Calculated properties

At the HSE06 hybrid DFT level, WRu5Si4 (P4/mmm) shows a ΔH_f of -0.70 eV atom⁻¹.
At the r2SCAN meta-GGA level, orthorhombic Cu2GeSe3 shows a lowest ω_opt(Γ) (< 0 if imaginary) of 53.03 cm^-1, a lattice thermal conductivity (κ_xx + κ_yy + κ_zz)/3 at 300 K of 5.547 W/m-K and an isotropic average of the lattice thermal conductivity tensor at 300 K in the absence of isotopic disorder of 5.603 W/m-K. Measurements on Cu2GeSe3 (Imm2) find a thermal conductivity of 2.4 W/(m K) (polycrystal, 298 K).
According to r2SCAN+D3(BJ)-ATM, Ca2Pt3Au3Al4 (Cmmm) (remark: doubtful) has a N(E) within ~0.4 eV of E_F of 0.419 states/eV per atom.
At the GGA-PBEsol level, TlK2PO4 (I-42m) shows a conduction-band effective mass of 0.94 m_e.
According to r2SCAN meta-GGA, InZnMo4C2 (P-6m2) has a bulk resistivity at room temperature of 28.1 μΩ-cm.
According to HSE06 hybrid DFT, SnLiCsCl6 (P312) has a calculated energy gap of 4.49 eV.
According to HSE06 hybrid DFT, ordered MgS0.6Se0.4 (Cm) has a ΔH_f of -1.50 eV atom⁻¹.
At the WC level, K3ClBr2 (P-3m1) (P = 2 GPa) shows a calculated energy gap of 4.67 eV.
According to r2SCAN+D3(BJ), LaIBr2 (Cmc2_1) has a ΔH_f of -2.35 eV atom⁻¹.
At the r2SCAN+D3(BJ) level, Al3Ru2 (I4/mmm) shows an average volume per atom of 13.3 Å^3/atom.
At the PET-OMAD-S (machine-learned potential) level, MgCaSrAsSb (Cmc2_1) shows a bulk modulus B of 38 GPa.
According to PET-OMAD-S (machine-learned potential), CdMg6O7 (Immm) has a lowest ω_opt(Γ) (< 0 if imaginary) of 81.29 cm^-1, a lattice thermal conductivity (κ_xx + κ_yy + κ_zz)/3 at 300 K of 9.279 W/m-K and an isotropic average of the lattice thermal conductivity tensor at 300 K in the absence of isotopic disorder of 9.544 W/m-K.
At the LDA+SOC level, AlLa3O (Pm-3m) (+3.38% shear, axes [110] and [001]) shows a N(E) within ~0.2 eV of E_F of 0.644 states/eV per atom.
At the optPBE-vdW level, AlRh2Ta (I4/mmm) shows a calculated energy gap of 0.00 eV.
According to DFT-LDA, ScGaAg2S4 (I-4) has a bulk modulus B of 78 GPa.
At the PET-MAD-S 1.6 (machine-learned potential) level, ordered Si1.5Ge0.5C (Cm) shows a highest Γ-point phonon frequency of the simulation cell of 833.3 cm^-1.
At the DFT-LDA level, B3 ZnO shows a calculated energy gap of 0.63 eV. Measurements on it find a band gap of 3.27 eV (zinc blende).
At the TPSS level, L12-ordered Pt3Co (+1.2% shear, axes [110] and [001]) shows a N(E) within ~0.2 eV of E_F of 1.050 states/eV per atom, a ⟨v_F⟩ of 3.511 10⁵ m/s, a spin polarization near the Fermi level of -20.67 %, a highest spin moment of any atom of 2.048 μ_B, a strain energy of 0.841 meV atom⁻¹ and a shear stress σ_s of 1.551 GPa. Experiment gives unstrained Pt3Co (L1_2 ordered, Pm-3m) an ordered moment of 1.64 μB (for Co, bulk, chemically ordered, polarized neutron scattering).
According to BEEF-vdW, ordered Mg0.2Cd0.2Hg0.6S (R3m) has a ΔH_f of -0.47 eV atom⁻¹.
According to GGA-PBEsol, AlKS2 (I-4m2) has a directionally averaged hole effective mass (harmonic mean) of 1.076 m_e, a Voigt–Reuss–Hill shear modulus of 23.61 GPa, a Young's modulus E in the Hill approximation of 60.02 GPa, a C11 of 112.8 GPa and a C12 of 4.38 GPa.
At the r2SCAN+rVV10 level, MoHf3N4 (Pmm2) shows a N(E) within ~0.2 eV of E_F of 0.362 states/eV per atom.
According to OFR2, CaY2Ag2Au (I4mm) has a calculated energy gap of 0.00 eV.
At the HSE06 hybrid DFT level, CuRbO2 (Cmcm) shows a calculated energy gap of 3.00 eV.
At the rVV10 level, α-MoTe2 (+1.5% shear, axes [1-100] and [0001]) shows a strain energy of 0.316 meV atom⁻¹ and a shear stress σ_s of 0.236 GPa.
At the PBEsol0 level, c-TiS2 shows a calculated E_g (direct) of 0.650 eV.
According to GGA-PBEsol, AuBaGe3 (I4mm) (lattice fixed to that of BaIrGe3) has a ρ × λ parallel to the c axis of 65.12 10⁻¹⁶ Ω m².
According to r2SCAN+rVV10, NbPd2P2 (P-3m1) has a ΔH_f of -0.59 eV atom⁻¹.
According to DFT-LDA, BiCa4Se2I (I4/mmm) has an average volume per atom of 28.3 Å^3/atom.
According to HSE06 hybrid DFT, kotulskite (PdTe) (P6_3/mmc) (ε_biax = +1% in the (0001) plane) has an average volume per atom of 21.6 Å^3/atom. Experiment gives unstrained PdTe (P63/mmc) a volume of 21.17 Å³/atom (diffraction).
According to r2SCAN meta-GGA, LaAu2Cd2 (Fmmm) has a calculated energy gap of 0.00 eV.
According to evGW0@r2SCAN, SrSe (R3m) has a calculated energy gap of 3.82 eV. Experimentally, SrSe (Fm-3m) has a band gap of 3.81 eV (single crystal, optical spectra).
At the GGA-PBEsol level, Tl6Si5 (R-3c) shows a C33 of 82.92 GPa, a C44 of 20.41 GPa, a Poisson's ratio (Hill) of 0.326, a longitudinal sound velocity v_l (polycrystalline) of 3.010 km/s, an isotropic aggregate V_S of 1.530 km/s and a Debye temperature Θ_D from the average sound velocity of 174.2 K.